compound & symmetry & case & method & result & measured \\
\hline
Al2La6CO & Fm-3m, No. 225 & - & r²SCAN & per-atom electron population of the occupied C(2p) states 3.0; normalized first moment of the occupied C 2p projected density of states about E_F -1.79 eV; per-atom electron population of the occupied O(2p) states 4.7; normalized first moment of the occupied O 2p projected density of states about E_F -5.02 eV & - \\
TlGaGeTe3 & Cmcm & - & r2SCAN+rVV10 & ε_2 at 0.5 eV excluding the intraband (Drude) term 0.06; ε_2 at 0.75 eV excluding the intraband (Drude) term 2.9; ε_2 at 1 eV excluding the intraband (Drude) term 5.6; ε_2 at 1.25 eV excluding the intraband (Drude) term 3.8; ε_2 at 1.5 eV excluding the intraband (Drude) term 4.6; ε_2 at 2 eV excluding the intraband (Drude) term 18 & - \\
NiTm2BaO5 & Immm, No. 71 & - & r2SCAN+U & volume per atom 13 Å³/atom & volume 13.41 Å³/atom (diffraction) \\
La2PtAu & Amm2 & - & r²SCAN & shortest La–Pt bond length 3.07 Å; shortest Pt–Au bond length 3.11 Å & - \\
PaBr2Cl & Imm2 & - & r2SCAN+rVV10 & average electron effective mass 2.20 mₑ & - \\
C6H6N2O & P21/c, No. 14 & - & r2SCAN+rVV10 & per-atom electron population of the occupied N(2p) states 3.9; normalized first moment of the occupied N 2p projected density of states about the VBM -4.30 eV & - \\
Ho7PtI12 & R-3 & - & r2SCAN+rVV10 & elastic stiffness C15 -1.3 GPa & - \\
In2Ba3TeO9 & Immm, No. 71 & - & r²SCAN & elastic stiffness C44 78.1 GPa; elastic stiffness C55 72.1 GPa; elastic stiffness C66 75.1 GPa & - \\
Ru5ZrSc4 & P4/mmm, No. 123 & - & r²SCAN & g(E_F) 0.57 per eV per atom & - \\
VSrN2 & P21/c, No. 14 & - & r2SCAN shifted to the HSE06 gap & calculated onset–gap separation (E_onset − E_gap) 0.02 eV; energy at which direct absorption first reaches 10 per micrometre 1.66 eV; ideal solar cell efficiency for a 0.5 μm thick absorber with direct absorption only 31.4 % & - \\
InMnZnS4 & Imma, No. 74 & - & HSE06 & calculated spin-resolved band gap (one channel) 2.61 eV & - \\
AlVHf & Amm2, No. 38 & - & r²SCAN & closest V–V contact distance 2.40 Å; shortest V–Al bond length 2.57 Å; shortest Hf–V bond length 3.01 Å; shortest Hf–Al bond length 3.03 Å & - \\
alpha-LiUO6As & - & - & HSE06 & calculated smallest valence-to-conduction band separation at the same k-point 4.55 eV; calculated band gap with SOC 4.28 eV; calculated lowest direct energy gap with spin–orbit effects 4.28 eV & - \\
Pd3Cu3S8 & R-3m, No. 166 & - & HSE06 & calculated bandgap 0.0 eV & - \\
Tl2AsHSe4 & P1, No. 1 & - & r2SCAN+rVV10 & volume per atom 26 Å³/atom & - \\
Au2Pd2Ca3 & C2/m, No. 12 & - & r²SCAN & electric field gradient V_zz at Pd 15.2 ×10²¹ V/m²; asymmetry parameter η of the Pd EFG tensor 0.32; magnitude of the Pd quadrupole coupling constant 242 MHz; highest Pd NQR frequency 71.2 MHz & - \\
La2AuZn5 & Cmcm & - & r²SCAN & hyperbolic window width 0.00 eV; mean imaginary dielectric constant ε₂ due to interband transitions at wavelengths of 800 to 2500 nm 52 & - \\
NaKAs2O6 & C2/c, No. 15 & - & r²SCAN & calculated smallest valence-to-conduction band separation at the same k-point 3.83 eV & - \\
Zn2Rh3Ge & Cmmm, No. 65 & - & r²SCAN & mean imaginary dielectric constant ε₂ due to interband transitions at wavelengths of 800 to 2500 nm 20 & - \\
PuPdSr2O6 & R-3, No. 148 & - & r2SCAN shifted to the HSE06 gap & n_o(589 nm) 5.55; c-axis refractive index at 589 nm 4.00 & - \\
Sn3Au5Ba2 & Ibam, No. 72 & 119Sn Mössbauer spectroscopy & r²SCAN & average isomer shift relative to CaSnO3 or SnO2 1.99 mm/s & - \\
CsTlTcF6 & P42nm & - & r²SCAN & average net Bader charge per Cs atom 0.94 e; average net Bader charge per Tl atom 0.92 e; average net Bader charge per Tc atom 2.42 e; average net Bader charge per F atom -0.71 e & - \\
NiMgF4 & Cmmm, No. 65 & - & r2SCAN+U & volume per atom 11 Å³/atom & - \\
C16H18ClNO & P-1 & - & r2SCAN+rVV10 & average electron effective mass 28.00 mₑ & - \\